According to PBEsol, rhombohedral ordered GeS0.5Se0.5 (R-3m) has a density ρ of 5.256 g/cm3, an average nearest-neighbor distance of 2.706 angstrom, a lattice constant a of 3.856 angstrom, a c lattice constant of 18.86 angstrom and a Ge-site bond length averaged over the 6 nearest neighbours of 2.726 angstrom.

According to LDA, CuAu-ordered InGaSb2 (P-4m2) has a lowest optical-branch frequency at the BZ center (negative for an imaginary mode) of 41.24 cm⁻¹.

At the PBEsol level, orthorhombic ordered Hf0.5Zr0.5MoO4 (Pmmm) shows a magnetic moment of 0.3 μ_B/atom.

According to PBEsol, tetragonal Au3Sn (I4/mmm) has a N(E) within ~0.2 eV of EF of 0.248 states/eV per atom, a mean carrier speed at the Fermi energy of 8.948 10⁵ m/s, a GH of 8.77 GPa, a Hill Young's modulus EH of 25.73 GPa, a C11 of 145.5 GPa and a C12 of 110.4 GPa.

According to HSE06, rhombohedral ordered AlP0.5Sb0.5 (R3m) (+1% biaxial strain in the (0001) plane, other dimensions held) has a theoretical electronic band gap of 1.0 eV.

At the SCAN level, an ultrathin sheet of ordered Sn0.5Ge0.5Bi2Se4 (+2.4% biaxial strain in its plane) (remark: doubtful: the k-mesh, or the interpolation on it, may be too coarse) shows a work function of 5.9 eV.

At the LDA level, α2-AlTi3 (+1% uniaxial strain along [0001]) shows a strain energy per atom of 1.042 meV per atom and a uniaxial tensile stress (negative in compression) of 2.249 GPa.

At the PBEsol level, monoclinic GaCuSi2O6 (C2/c) shows an average volume per atom of 14 Å3/atom.

At the PBE+D3(BJ) level, AlB3As4 (Pmm2) (at 1.5 GPa) (remark: without LO-TO splitting) shows a maximum zone-center phonon frequency (no LO-TO splitting) of 905 cm⁻¹.

According to HSE06, tetragonal ordered Ga0.4Al0.6Sb (I-4m2) (at 6 GPa) has a theoretical minimum direct band gap of 1.423 eV.

At the PBEsol level, Pb6S5Se (C2/m) (-3% biaxial strain in the (100) plane) shows a longest S–X distance (X = first-shell neighbor) of 2.971 angstrom and an εzz (z normal to the (100) plane) of 2.403 %.

At the PBE level, TiO2-B (+1.6% biaxial strain in the (001) plane, other dimensions held) shows a strain energy per atom of 7.799 meV per atom and a mean in-plane stress σ∥ (positive = tensile) of 6.347 GPa.

According to PET-OMat-S+D3(BJ) (machine-learned potential), orthorhombic ZrSrO3 (Pnma) (+1.5% uniaxial strain along [010], other dimensions held) has a strain energy per atom of 2.613 meV per atom and a uniaxial tensile stress (negative in compression) of 3.941 GPa.

According to r2SCAN, Sn3N4 (I-43d) has a density ρ of 6.559 g/cm3, an average nearest-neighbor distance of 2.054 angstrom, a lattice constant a of 7.473 angstrom and a Sn-site bond length averaged over the 4 nearest neighbours of 2.054 angstrom. When Sn3N4 (γ, spinel, Fd-3m) is measured, the density is 7.42 g/cm³.

At the PET-MAD-S 1.6 (machine-learned potential) level, monoclinic HfSi5N8 (Pm) (remark: without LO-TO splitting) shows a maximum zone-center phonon frequency (no LO-TO splitting) of 1116 cm⁻¹.

At the SevenNet-l3i5 (machine-learned potential) level, alpha-Li2O (remark: without LO-TO splitting) shows a maximum zone-center phonon frequency (no LO-TO splitting) of 499 cm⁻¹. When Li2O (Fm-3m) is measured, the highest zone-centre phonon is 520 cm⁻¹ (antifluorite, powder, Raman spectroscopy).